tetragonal Cs<sub>3</sub>Ag<sub>2</sub>CrTe<sub>3</sub> (space group P4/nmm) / DFT-r2SCAN / maximum local magnetic moment: 4.12 μ_B / saturation magnetisation μ_0M_s: 0.00 T / energy gain of the FM state over the most stable alternative spin configuration: -206 meV per magnetic atom
monoclinic K<sub>5</sub>Co<sub>2</sub>S<sub>6</sub> (space group C2/m) / DFT-r2SCAN / maximum local magnetic moment: 2.63 μ_B / saturation magnetisation μ_0M_s: 0.00 T / energy gain of the FM state over the most stable alternative spin configuration: -25 meV per magnetic atom
tetragonal ScFeC (space group P4<sub>2</sub>/mmc) / DFT-r2SCAN / maximum local magnetic moment: 1.85 μ_B / saturation magnetisation μ_0M_s: 0.00 T / magnitude of the spin polarization at the Fermi level: 0.0 % / energy gain of the FM state over the most stable alternative spin configuration: -196 meV per magnetic atom
bcc Fe (space group Im-3m) / DFT-PBE / maximum local magnetic moment: 2.22 μ_B / saturation magnetisation μ_0M_s: 2.23 T / magnitude of the spin polarization at the Fermi level: 50 % / energy gain of the FM state over the most stable alternative spin configuration: 80 meV per magnetic atom; vs observed: ordered moment 2.18 μB (for Fe, net of 3d and 4s parts, neutron diffraction), saturation magnetisation 2.14 T (bcc, 0 K)
orthorhombic Ag<sub>3</sub>Mn<sub>2</sub>F<sub>7</sub> (space group Amm2) / r2SCAN+U / maximum local magnetic moment: 4.22 μ_B / saturation magnetisation μ_0M_s: 0.00 T / energy gain of the FM state over the most stable alternative spin configuration: -5 meV per magnetic atom
monoclinic BiMnO<sub>3</sub> (space group C2/c) / r2SCAN+U / maximum local magnetic moment: 3.42 μ_B / saturation magnetisation μ_0M_s: 0.75 T / energy gain of the FM state over the most stable alternative spin configuration: 28.9 meV per magnetic atom; vs observed: saturation moment per atom 0.72 μB (monoclinic distorted perovskite, ceramic, 5 K, magnetometry); BiMnO3 (monoclinic perovskite, C2): ordered moment 3.2 μB (for Mn, 20 K, neutron powder diffraction)
orthorhombic Li<sub>2</sub>FeSiO<sub>4</sub> (space group Imma) / r2SCAN+U / maximum local magnetic moment: 3.28 μ_B / saturation magnetisation μ_0M_s: 0.00 T / energy gain of the FM state over the most stable alternative spin configuration: -2 meV per magnetic atom
Ni2CrO5 (space group I41/amd) / r2SCAN+U / maximum local magnetic moment: 1.62 μ_B / saturation magnetisation μ_0M_s: 0.00 T / energy gain of the FM state over the most stable alternative spin configuration: -39 meV per magnetic atom